Calculated properties

When B2 NbRu is calculated with PBE+rVV10L, the density of states within about 0.2 eV of the Fermi level is 1.513 states/eV per atom and the mean Fermi velocity is 3.237 10⁵ m/s. We ran LAK on rock-salt AgCl [Fm-3m] and found that its calculated band gap is 1.76 eV. When AgCl (Fm-3m) is measured, the band gap is 3.33 eV (approximate). When Nb5As4 [I4/m, No. 87] is calculated with PBE, the formation energy is -0.63 eV per atom. When B3PAs2 [Imm2, No. 44] (+2.4% biaxial strain in the (100) plane, other dimensions held) is calculated with PET-MAD-S 1.6 (machine-learned potential), the lowest optical phonon at the zone centre (negative if imaginary) is 182.6 cm⁻¹. When Pb2NbTiO6 [P4/mmm, No. 123] (+3% uniaxial strain along [110], other dimensions held) is calculated with r2SCAN, the net magnetic moment is 0.07 μB per atom. We ran optB86b-vdW on TaWN2 [Pmm2, No. 25] (Pmm2 order with 17% unlike pairs) and found that its density of states within about 0.4 eV of the Fermi level is 0.334 states/eV per atom. When HfGeO4 [Cmmm] is calculated with PBE (remark: doubtful: it includes the strain energy of another functional's geometry), the formation energy is -2.45 eV per atom. We ran PBEsol on Ta2MoSi6 [C222, No. 21] and found that its density of states within about 0.2 eV of the Fermi level is 0.316 states/eV per atom. When ordered W0.5Mo0.5Se2 [P-6m2, No. 187] (+1.5% biaxial strain in the (0001) plane, other dimensions held) is calculated with PBE+D3(BJ) (remark: without LO-TO splitting), the highest zone-center phonon frequency is 344 cm⁻¹. We ran HSE06 on a 2D sheet of ordered CoCl1.5Br1.5 and found that its calculated band gap is 2.93 eV. We ran GFN1-xTB (tight binding) on WMo2ReS8 [Pmm2, No. 25] (remark: doubtful: it relaxed to a cell whose proportions differ from the given one's by over 8%; without LO-TO splitting) and found that its highest zone-center phonon frequency is 424 cm⁻¹. When boron arsenide (BAs) [P6_3/mmc, No. 194] is calculated with GFN1-xTB (tight binding) (remark: doubtful: it relaxed to a cell whose proportions differ from the given one's by over 8%), the volume is 11.5 Å³ per atom. In experiments on BAs (F-43m), the volume is 13.63 Å³/atom (diffraction).